[GGA-PBEsol] LaMg₄NaP₄ [P2/m, monoclinic] (remark: without LO-TO splitting): top optical phonon = 344 cm⁻¹
[revPBE] CuAu-ordered GaP₀.₅As₀.₅ (remark: without LO-TO splitting): top optical phonon = 333 cm⁻¹
[GGA-PBEsol] sphalerite-type CdTe, uniaxial [111] strain of +1% (remark: without LO-TO splitting): top optical phonon = 141 cm⁻¹ [measured: unstrained CdTe (F-43m): highest zone-centre phonon 141 cm⁻¹ (Raman scattering)]
[GGA-PBEsol] hexagonal diamond Si [P63/mmc] (remark: without LO-TO splitting): top optical phonon = 504 cm⁻¹ [measured: highest zone-centre phonon 516 cm⁻¹ (4-layer polytype, powder, Raman at room temperature)]
[SevenNet-0 (machine-learned potential)] CuSc₂S₄ [I4/mmm, tetragonal] (remark: without LO-TO splitting): top optical phonon = 461 cm⁻¹
[PET-MAD-S 1.6 (machine-learned potential)] AlTlH₄ [I4/mcm, tetragonal] (remark: without LO-TO splitting): top optical phonon = 1909 cm⁻¹
[GFN1-xTB (tight binding)] fluorite-type CoSi₂ [Fm-3m, cubic] (remark: without LO-TO splitting): top optical phonon = 336 cm⁻¹
[PET-OMat-S (machine-learned potential)] Na₆GeWO₈ [P2, monoclinic] (remark: without LO-TO splitting): top optical phonon = 750 cm⁻¹
[GGA-PBEsol] ordered Sc₀.₅Al₀.₅N [R-3m, rhombohedral] (remark: without LO-TO splitting): top optical phonon = 680 cm⁻¹
[SevenNet-l3i5 (machine-learned potential)] β-Si3N4 [P63/m], at 15 GPa (remark: without LO-TO splitting): top optical phonon = 1086 cm⁻¹ [measured: Si3N4 (P63/m) at ambient pressure: highest zone-centre phonon 1047 cm⁻¹ (Raman)]
[GGA-PBEsol] theta-TaN [P-6m2, hexagonal] (remark: without LO-TO splitting): top optical phonon = 554 cm⁻¹
[PET-OMat-S (machine-learned potential)] CuAl3 [P4/mmm] (remark: without LO-TO splitting): top optical phonon = 289 cm⁻¹